Formula & Space group & Case & Method & Remark & Result & lab value \\
\hline
monoclinic ZnAsS$_{3}$ & C2/m & - & rVV10 & - & wavenumber of the lowest-lying optical phonon at the Brillouin zone centre (negative if imaginary) 31.84 cm^-1 & - \\
TlGeSbCl6 & P312 & on the lattice of TlGeSbBr6 & r2SCAN & - & wavenumber of the lowest-lying optical phonon at the Brillouin zone centre (negative if imaginary) -142.2 cm^-1; orientationally averaged electronic relative permittivity ε$_{r}$,∞ 3.507; orientationally averaged refractive index in the long-wavelength limit 1.873 & - \\
Ir3In & Pm-3m & - & PET-MAD-S 1.6 (machine-learned potential) & - & wavenumber of the lowest-lying optical phonon at the Brillouin zone centre (negative if imaginary) 73.14 cm^-1 & - \\
MgCaTe2 & P4/mmm & - & PET-OMAD-S (machine-learned potential) & - & wavenumber of the lowest-lying optical phonon at the Brillouin zone centre (negative if imaginary) 43.36 cm^-1 & - \\
orthorhombic Ba$_{3}$Ti$_{2}$O$_{7}$ & Fmm2 & - & PBEsol & - & wavenumber of the lowest-lying optical phonon at the Brillouin zone centre (negative if imaginary) 76.39 cm^-1; orientationally averaged electronic relative permittivity ε$_{r}$,∞ 5.502; orientationally averaged refractive index in the long-wavelength limit 2.346 & - \\
trigonal ZrSi$_{2}$O$_{6}$ & P$\bar{3}$1m & - & LDA & - & wavenumber of the lowest-lying optical phonon at the Brillouin zone centre (negative if imaginary) 208.6 cm^-1 & - \\
CsZnP & P-6m2 & - & PET-OMat-S+D3(BJ) (machine-learned potential) & - & wavenumber of the lowest-lying optical phonon at the Brillouin zone centre (negative if imaginary) 60.41 cm^-1; average lattice thermal conductivity at 300 K 3.566 W/m·K; κ$_{L}$ perpendicular to c at 300 K 4.596 W/m·K; lattice thermal conductivity in the c direction at 300 K 1.507 W/m·K; average lattice thermal conductivity of the isotopically pure crystal at 300 K 3.691 W/m·K & - \\
monoclinic Zn$_{2}$HgSbI$_{3}$ & Pm & - & r2SCAN & - & wavenumber of the lowest-lying optical phonon at the Brillouin zone centre (negative if imaginary) 18.39 cm^-1 & - \\
Pb3Ge5 & Pmm2 & - & SevenNet-l3i5 (machine-learned potential) & - & wavenumber of the lowest-lying optical phonon at the Brillouin zone centre (negative if imaginary) 23.10 cm^-1 & - \\
SnGeSSe & Pmmn & at 0.5 GPa & PBEsol & - & wavenumber of the lowest-lying optical phonon at the Brillouin zone centre (negative if imaginary) -54.66 cm^-1 & - \\
ThCr2Si2-type BaRh2As2 & I4/mmm & - & r2SCAN & - & wavenumber of the lowest-lying optical phonon at the Brillouin zone centre (negative if imaginary) 80.29 cm^-1 & - \\
TiPdGe & P63/mmc & - & PET-OMAD-S (machine-learned potential) & - & wavenumber of the lowest-lying optical phonon at the Brillouin zone centre (negative if imaginary) 80.99 cm^-1 & - \\
tetragonal Cu$_{4}$TiTe$_{4}$ & I$\bar{4}$2m & - & PET-OMat-S (machine-learned potential) & - & wavenumber of the lowest-lying optical phonon at the Brillouin zone centre (negative if imaginary) 59.58 cm^-1; average lattice thermal conductivity at 300 K 2.944 W/m·K; κ$_{L}$ perpendicular to c at 300 K 3.209 W/m·K; lattice thermal conductivity in the c direction at 300 K 2.413 W/m·K; average lattice thermal conductivity of the isotopically pure crystal at 300 K 2.966 W/m·K & - \\
trigonal Nb$_{2}$W$_{3}$C$_{2}$N$_{3}$ & P3m1 & - & PBEsol & - & wavenumber of the lowest-lying optical phonon at the Brillouin zone centre (negative if imaginary) 90.68 cm^-1; phonon-limited basal-plane resistivity at 300 K 25.94 micro-ohm cm; phonon resistivity ρ$_{ph}$ parallel to c at T = 300 K 42.73 micro-ohm cm; electron-phonon coupling constant λ 0.331; electronic MFP λ$_{e}$ (T = 300 K) 9.900 nm & - \\
tetragonal Ag$_{2}$CuAl & P4mm & - & PET-MAD-S 1.6 (machine-learned potential) & doubtful: it relaxed to a cell whose proportions differ from the given one's by over 8% & wavenumber of the lowest-lying optical phonon at the Brillouin zone centre (negative if imaginary) 95.00 cm^-1 & - \\
K2NiF4-type Sr$_{2}$TiO$_{4}$ & - & [110], [001] shear strain component = +3.6% & r²SCAN+D3(BJ)-ATM & - & wavenumber of the lowest-lying optical phonon at the Brillouin zone centre (negative if imaginary) 119.6 cm^-1; orientationally averaged electronic relative permittivity ε$_{r}$,∞ 4.560; orientationally averaged refractive index in the long-wavelength limit 2.135 & unstrained Sr2TiO4 (I4/mmm): electronic permittivity 4.5 (powder, infrared reflectivity fit) \\
orthorhombic In$_{2}$AsSb & Pmn2$_{1}$ & - & r2SCAN & - & wavenumber of the lowest-lying optical phonon at the Brillouin zone centre (negative if imaginary) 40.31 cm^-1; average lattice thermal conductivity at 300 K 11.41 W/m·K; average lattice thermal conductivity of the isotopically pure crystal at 300 K 11.44 W/m·K & - \\
tetragonal YAg$_{5}$Sb & P4/mmm & - & SevenNet-0 (machine-learned potential) & doubtful: it relaxed to a cell whose proportions differ from the given one's by over 8% & wavenumber of the lowest-lying optical phonon at the Brillouin zone centre (negative if imaginary) 52.62 cm^-1 & - \\
Ni2CuAl & P4/mmm & - & MACE-MPA-0 (machine-learned potential) & - & wavenumber of the lowest-lying optical phonon at the Brillouin zone centre (negative if imaginary) 153.7 cm^-1 & - \\
CsHgBiBr3Cl3 & P1 & on the lattice of RbHgBiBr3Cl3 & r2SCAN & - & wavenumber of the lowest-lying optical phonon at the Brillouin zone centre (negative if imaginary) 15.57 cm^-1; orientationally averaged electronic relative permittivity ε$_{r}$,∞ 3.307; orientationally averaged refractive index in the long-wavelength limit 1.819 & - \\
tetragonal In$_{2}$Al$_{3}$PAs$_{4}$ & I$\bar{4}$m2 & under 6 GPa & PBEsol & - & wavenumber of the lowest-lying optical phonon at the Brillouin zone centre (negative if imaginary) 40.46 cm^-1 & - \\
hexagonal BaCdCO$_{3}$F$_{2}$ & P6$_{3}$/m & fixed BaZnCO$_{3}$F$_{2}$ cell & r2SCAN & - & wavenumber of the lowest-lying optical phonon at the Brillouin zone centre (negative if imaginary) 71.75 cm^-1; orientationally averaged electronic relative permittivity ε$_{r}$,∞ 2.947; orientationally averaged refractive index in the long-wavelength limit 1.717; Δn (n$_{e}$ − n$_{o}$) -0.106 & - \\
RuPtO4 & Cmmm & - & SevenNet-0 (machine-learned potential) & - & wavenumber of the lowest-lying optical phonon at the Brillouin zone centre (negative if imaginary) 109.9 cm^-1 & - \\
rhombohedral Ti$_{3}$N$_{4}$ & R$\bar{3}$m & - & r2SCAN & doubtful & wavenumber of the lowest-lying optical phonon at the Brillouin zone centre (negative if imaginary) -123.5 cm^-1 & - \\